ScOBr [R-3m] by r2SCAN+D4 -> mass density 4.36 g/cm3
Be4SiN4 [P-43m] by r²SCAN -> magnetization M 0.00 μB per atom
monoclinic Ag2GeHg2O5 [C2, monoclinic], without spin polarization by r2SCAN+rVV10 -> mean atomic volume 15.0 Å³ per atom
monoclinic Cd3CuFO13Os4 [Cm, monoclinic] by r2SCAN+U, by a search for non-collinear orders -> total magnetic moment allowing for noncollinear order 0.08 μB per formula unit
GeTe [Cmcm] by r2SCAN+rVV10 -> modulus of elasticity in shear 16 GPa, E 40 GPa; vs experiment: GeTe (R3m): shear modulus = 23.4 GPa (ultrasonic pulse-echo time of flight); GeTe (rhombohedral, R3m): Young's modulus = 58.5 GPa (ceramic, 300 K, derived from ultrasonic sound velocities)
D019 Fe3Sn [P63/mmc, hexagonal] by r²SCAN -> formation energy 0.06 eV/atom
cubic BiCoRh [F-43m, cubic], double counting: fixed, bands: r2scan, kelvin: 600 by r2SCAN+DMFT at 600 K with a fixed double counting -> proportion of states on the magnetic ions at the poorer edge of the DMFT band gap, defined as 0 if the gap is absent or set by a broad band 0.00 %
stannite silver zinc tin sulfide by HSE -> calculated minimum direct band gap 1.34 eV
rhombohedral C6MnTi12 [R-3, rhombohedral] by r²SCAN -> mean atomic volume 13.4 Å³ per atom
Cu2AlCrO4 [P-3m1] by r2SCAN+U -> magnetization M 0.00 μB per atom
Nb2FeCo [R-3m] by r²SCAN (remark: the magnetic order is undecided) -> maximum local moment m_max 2.72 μB, μ_0M_s 0.02 T, Fermi-level spin polarization magnitude 4 %
YGeRuO6 [P312] by HSE -> calculated E_gap 2.60 eV
tetragonal CuGeLiSe4Sr [I-4, tetragonal], (101) facet by r2SCAN+rVV10 -> E_surf 0.60 J/m2
monoclinic HfO5Y2 [C2/m, monoclinic] by r²SCAN -> mean atomic volume 14.0 Å³ per atom
orthorhombic C4CrSc3 [Immm, orthorhombic] by r²SCAN -> magnetization M 0.00 μB per atom
monoclinic Fe12H2K4O21 [C2/m, monoclinic] by r2SCAN+U -> mean atomic volume 12.5 Å³ per atom
monoclinic aluminum niobate [P2/c, monoclinic] by r²SCAN -> magnetization M 0.00 μB per atom
hexagonal As4Ba2La2Ni [P63/mmc, hexagonal] by r²SCAN (remark: the magnetic order is undecided) -> magnetization M 0.09 μB per atom
triclinic S53W26 [P1, triclinic] by HSE -> calculated E_gap 1.80 eV
hexagonal BaLa4O13Si3 [P63, hexagonal] by r²SCAN -> mass density 5.38 g/cm3, energy above the convex hull of competing phases -23 meV/atom, crystal binding energy relative to isolated atoms 6.81 eV/atom
zinc-blende magnesium sulfide by r2SCAN+rVV10 -> mass density 2.08 g/cm3, crystal binding energy relative to isolated atoms 4.09 eV/atom; vs experiment: MgS (Fm-3m): density = 2.68 g/cm³ (pycnometry), cohesive energy = 4 eV per atom (from formation heats)
monoclinic O4TcTi [P21/c, monoclinic] by r2SCAN+U -> formation energy -2.53 eV/atom
trigonal IrSe6SnTe [P-31m, trigonal] by r2SCAN+rVV10 -> mass density 6.82 g/cm3, energy above the convex hull of competing phases 14 meV/atom, crystal binding energy relative to isolated atoms 3.59 eV/atom
monoclinic Mg4O5Sr [P21/m, monoclinic] by r²SCAN -> formation energy -2.86 eV/atom
tetragonal iron phosphate [I41/amd, tetragonal] by r2SCAN+U -> mass density 4.26 g/cm3, energy above the convex hull of competing phases 70 meV/atom; vs experiment: FePO4 (α, trigonal, P3121): density = 3.02 g/cm³
triclinic Lu3O4 [P-1, triclinic] by r²SCAN -> energy above the convex hull of competing phases 54 meV/atom, total DOS at the Fermi energy 0.01 per eV per atom
orthorhombic B4NbTh [Cmmm, orthorhombic] by r²SCAN -> modulus of elasticity in shear 173 GPa, E 407 GPa
cubic CaIn [Pm-3m, cubic], (211) facet by r²SCAN -> work function 3.29 eV
triclinic B3Ni5 [P-1, triclinic] by r²SCAN -> formation energy -0.28 eV/atom
Zr4PtB6 [Cmmm] by r²SCAN -> mass density 8.02 g/cm3, energy above the convex hull of competing phases 69 meV/atom, crystal binding energy relative to isolated atoms 6.98 eV/atom, total DOS at the Fermi energy 0.22 per eV per atom
W5Si3-type Cr5Si3, (211) facet by r²SCAN -> E_surf 1.92 J/m2
tetragonal AlEr2InLa2Mg2 [P4mm, tetragonal] by r²SCAN -> mass density 6.09 g/cm3, energy above the convex hull of competing phases 22 meV/atom, total DOS at the Fermi energy 0.67 per eV per atom